Li2InGaO4 in I-4 | HSE06 | a 4.542 Å | cell length c 9.161 Å | mass density 4.611 g/cm³ | mean nearest-neighbour (NN) spacing 1.916 Å | distance from oxygen to the closest atom in its first coordination shell 1.856 Å | maximum first-shell O–neighbour separation r_max 2.050 Å
Cd3Hg2Zn2Se7 in R3m, no. 160 | HSE06 | calculated bandgap 0.84 eV
GaAl3P2Sb2 in P-4m2 | PET-OMat-S (machine-learned potential) | K_0 61 GPa
Sr3PBr3 in Pm-3m, no. 221 | LDA | K_0 42 GPa
SrAg5 in F-43m, no. 216 | PBEsol | density of states N(E) averaged over approximately E_F ± 0.2 eV 0.501 states/eV per atom | Drude plasma energy ħω_p averaged over directions 4.566 eV | direction-averaged ρλ 17.92 10⁻¹⁶ Ω m²
D019 Fe3Sn in P63/mmc | HSE06 | density of states N(E) averaged over approximately E_F ± 0.2 eV 0.315 states/eV per atom | spin polarization near the Fermi level -23.82 % | highest spin moment of any atom 3.077 μ_B [observed: ordered moment = 2.2 μB (for Fe, saturation magnetisation)]
W3Rh2Pt in P3m1, no. 156 | MS2 | density of states N(E) averaged over approximately E_F ± 0.2 eV 0.916 states/eV per atom
CrB-type CaSi, -2% uniaxial strain parallel to [100] | TPSS | average volume per atom 23.4 Å³/atom [observed: unstrained CaSi (Cmcm): volume = 24.22 Å³/atom (diffraction)]
K2CdThTe4 in P2/m, no. 10 | r²SCAN | average volume per atom 36.6 Å³/atom
ScAl2N3 in P3m1, at 12 GPa | PBEsol | softest optical mode frequency at q = 0 (negative if unstable) 101.3 cm^-1
BAlN2 in R3m | PBEsol (remark: without LO-TO splitting) | ω_max(Γ) 1150 cm^-1
CdZn3SeTe3 in Amm2, no. 38 | LDA | m_e* 0.08 m0
AuZn in I4_1/amd, no. 141 | PBEsol | average volume per atom 15.3 Å³/atom [observed: AuZn (Pm-3m): volume = 15.58 Å³/atom (diffraction)]
Na2ZnSiSe4 in I-42m, no. 121 | r2SCAN+D3(BJ) | calculated bandgap 2.49 eV
Ru4Al3Ge in P4/mmm, no. 123 | PET-OMat-S (machine-learned potential) | average volume per atom 13.6 Å³/atom
Ta2O5 in Cmmm, no. 65, initial structure: P2/m | SevenNet-0+D3(BJ) (machine-learned potential) | relative total energy (Cmmm phase taken as zero) 0.00 meV atom⁻¹
Fr2LuInI6 in Fm-3m, no. 225 | r2SCAN+D4 | direction-averaged optical dielectric constant 3.992 | polarization-averaged long-wavelength refractive index 1.998 | refractive index difference n_e − n_o 0.000
BaCaCd2Ag2 in P-3m1, no. 164 | PBEsol | density of states N(E) averaged over approximately E_F ± 0.2 eV 0.615 states/eV per atom | Hill shear modulus 15.13 GPa | Young's modulus (Voigt–Reuss–Hill average) 40.13 GPa | elastic modulus C11 76.11 GPa | elastic modulus C12 41.15 GPa | elastic modulus C13 23.36 GPa
MoPtZn in P4mm, no. 99 | PBEsol | electrical resistivity at 300 K 25.4 μΩ cm
MgGaAlSeS2Te in P1, +1.6% biaxial strain in the (001) plane, other dimensions held | PBEsol (remark: without LO-TO splitting) | ω_max(Γ) 423 cm^-1
AcZn2PN4 in I-42m, no. 121 | PBEsol+SOC (remark: doubtful: it includes the strain energy of another functional's geometry) | formation energy per atom -0.77 eV/atom
Cs2Pd3Se4 in Fmmm, no. 69 | HISS | average volume per atom 29.8 Å³/atom
Ti4ZnCoN2 in Amm2, no. 38 | LDA | density of states N(E) averaged over approximately E_F ± 0.2 eV 0.616 states/eV per atom
ordered GaAs0.5Sb0.5 in Cm, no. 8, -3% uniaxial strain parallel to [100] | CAM-B3LYP | calculated minimum direct energy gap 2.979 eV [observed: unstrained GaAs0.5Sb0.5 (alloy, F-43m): band gap = 0.81 eV]
CsLuInF7 in Amm2, no. 38 | PBEsol | m_e* 0.59 m0
Ba2PtSi in R3m, no. 160 | PET-OMAD-S (machine-learned potential) | formation energy per atom -0.72 eV/atom
In4PTe3 in Pm-3m | LDA | calculated bandgap 0.00 eV
ZrTaSi in Fmmm, no. 69 | r²SCAN | formation energy per atom -0.71 eV/atom
Li2InGaSe2Te2 in C2, no. 5 | r²SCAN | average nearest-neighbor distance at the 4-coordinate Li site 2.671 Å
Cu3TaS2Te2 in Cmm2 | r²SCAN | maximum first-shell S–neighbour separation r_max 2.363 Å
V3GaN in Cmcm, no. 63 | HSE06 | formation energy per atom -0.76 eV/atom
La3YSc4Sb4 in I4mm, +3.6% shear strain between [001] and [100] | r²SCAN (remark: without LO-TO splitting) | ω_max(Γ) 238 cm^-1